crystal, symmetry, expt., functional, bulk modulus B_0 [GPa]
Ho₂Zn₆Si₃, P6̄2m, -, DFT (r2SCAN), 97
Rb₂MgSb₄O₁₂, R3̄, -, r²SCAN+rVV10, 96
TaCo₂Ir, I4/mmm, -, DFT (r2SCAN), 232
Zr₃Co₄Si₄, I4/mmm, -, DFT (r2SCAN), 186
Co₃Sb, Cmcm, -, DFT (r2SCAN), 126
Pd4PtBi3Sb, P63/mmc, -, r²SCAN+rVV10, 115
SmTaON2, P212121, -, DFT (r2SCAN), 215
MnP-type NiSi, Pnma, "bulk modulus 165 GPa (powder, 300 K, synchrotron X-ray diffraction in a diamond anvil cell)", DFT-PBEsol, 185
Mn₅Ge₄O₁₈, C2/m, -, DFT (r2SCAN), 232
Sm₂Ge₂O₇ pyrochlore, -, -, r²SCAN+rVV10, 215
AgHg2InS4, I-42m, -, r²SCAN+rVV10, 62
Li2Sc3Zr5N9, P2/m, -, DFT (r2SCAN), 205
Na₂Mg₅Al₁₈O₃₂F₂, R3̄m, -, DFT (r2SCAN), 140
NaCuZnSiS₄, I4̄, -, DFT (r2SCAN), 63
CsKAl₆O₄N₄, P4̄2₁m, -, r²SCAN+rVV10, 54
Y₂ThRu, Pnma, -, DFT (r2SCAN), 61
Ti3Si2N6, R-3m, -, DFT (r2SCAN), 116
HfZrN₂IBr, P2₁/m, -, DFT (r2SCAN), 35
BaSc4Ir4, P4/nmm, -, DFT (r2SCAN), 52
RaLaY₄O₈, Pmn2₁, -, DFT (r2SCAN), 126
Mn(OH)F, P3̄m1, -, r²SCAN+U+rVV10, 49
ScAlN2, P63mc, -, DFT (r2SCAN), 183
NiPt, R3̄m, -, DFT (r2SCAN), 236
CsLa₄InTe₄, P2/m, -, r²SCAN+rVV10, 40